Computed values

Formula, Symmetry, System, measured, Theory, Remark, Result
La-Cu compound LaCu2, "P6/mmm, hexagonal", "(10-11)-oriented surface, 7.9 Å film", -, PBEsol, -, density of states within about 0.2 eV of the Fermi energy 0.808 states/eV per atom
HfTiGe2Si2, F222, "(110) surface, 6.4 Å film", -, PBEsol, -, density of states within about 0.2 eV of the Fermi energy 0.478 states/eV per atom
cobalt nickel silicide Co2NiSi6, "I4/mmm, tetragonal", "(100)-oriented surface, 5.7 Å film", -, PBE, -, density of states within about 0.2 eV of the Fermi energy 0.492 states/eV per atom
W-Re compound W4Re, "R-3m, rhombohedral", -, -, PBE, -, density of states within about 0.2 eV of the Fermi energy 0.653 states/eV per atom
TlPb, -, "(11-20) film, about 10 Å thick ({110} on the underlying cubic axes), with Sn for the outermost Pb", -, PBE, -, density of states within about 0.2 eV of the Fermi energy 0.544 states/eV per atom
MoSi3C4, "P3m1, trigonal", "(11-20)-oriented surface, 7.7 Å film", -, r2SCAN, -, density of states within about 0.2 eV of the Fermi energy 0.281 states/eV per atom
Zn3SiSe, "P3m1, trigonal", "2D form, 2 layers", -, r2SCAN+D3(BJ), -, density of states within about 0.2 eV of the Fermi energy 0.184 states/eV per atom
lithium titanium oxide LiTiO2, -, "slab model of the (001) surface, about 8 Å thick, with In for the outermost Ti", -, PBEsol, -, density of states within about 0.2 eV of the Fermi energy 0.226 states/eV per atom
tetragonal NiZn, -, "(110)-oriented surface, 3.8 Å film", -, LDA, -, density of states within about 0.2 eV of the Fermi energy 0.564 states/eV per atom
barium manganese phosphide BaMn2P2, "I4/mmm, tetragonal", -, "BaMn2P2 (ThCr2Si2-type tetragonal, I4/mmm): ordered moment 4.2 μB (powder, for Mn, neutron diffraction)", vdW-DF-C09, -, density of states within about 0.2 eV of the Fermi energy 0.661 states/eV per atom; spin polarization ratio near the Fermi energy -41.06 %; highest spin moment of any atom 1.379 Bohr magnetons
Ga2CO, "P3m1, trigonal", "(11-20)-oriented surface, 6.7 Å film", -, PBE, doubtful, density of states within about 0.2 eV of the Fermi energy 0.084 states/eV per atom
Mg-Al compound MgAl, "R-3m, rhombohedral", -, -, LDA, -, density of states within about 0.2 eV of the Fermi energy 0.399 states/eV per atom; average v_F 12.09 10⁵ m/s
Pt-Ag-Cu-Zn compound PtAgCuZn, "Pmm2, orthorhombic", "(110)-oriented surface, 6.7 Å film", -, optB86b-vdW, -, density of states within about 0.2 eV of the Fermi energy 0.431 states/eV per atom
HfTiS2Se2, "Pm, monoclinic", "2D form, 2 layers", -, RPBE, doubtful, density of states within about 0.2 eV of the Fermi energy 0.075 states/eV per atom
L10 FePt, P4/mmm, "(110) surface, 11.4 Å film", -, LDA, -, density of states within about 0.2 eV of the Fermi energy 0.931 states/eV per atom; highest spin moment of any atom 2.968 Bohr magnetons
Sc-Cd compound ScCd3, "P6_3/mmc, hexagonal", -, -, PBEsol, -, density of states within about 0.2 eV of the Fermi energy 0.625 states/eV per atom
Cu-Sn compound Cu3Sn, "P6_3/mmc, hexagonal", -, -, PBEsol, -, density of states within about 0.2 eV of the Fermi energy 0.257 states/eV per atom
WC-type NbN, -, "(11-20)-oriented surface, 8.8 Å film", -, PBE, -, density of states within about 0.2 eV of the Fermi energy 0.547 states/eV per atom
Hf5ZrN6, P-62m, "(10-10) surface, 4.7 Å film", -, PBE, -, density of states within about 0.2 eV of the Fermi energy 0.661 states/eV per atom
lithium gallium telluride LiGaTe2, "R3m, rhombohedral", -, -, RPBE, doubtful, density of states within about 0.2 eV of the Fermi energy 0.035 states/eV per atom
Li-Ag-Cd compound Li2AgCd, "F-43m, cubic", "(100)-oriented surface, 4.6 Å film", -, PBEsol, doubtful, density of states within about 0.2 eV of the Fermi energy 0.372 states/eV per atom
titanium vanadium telluride TiVTe4, "P2/m, monoclinic", "2D form, 2 layers", -, PBE+D3(BJ), -, density of states within about 0.2 eV of the Fermi energy 0.575 states/eV per atom; spin polarization ratio near the Fermi energy 34.32 %; highest spin moment of any atom 1.217 Bohr magnetons
α-Ta, -, "(110)-oriented surface, 20.9 Å film", -, PBE, -, density of states within about 0.2 eV of the Fermi energy 1.358 states/eV per atom
Ge3C, R3m, "(11-20) surface, 5.4 Å film", -, PBE, -, density of states within about 0.2 eV of the Fermi energy 0.426 states/eV per atom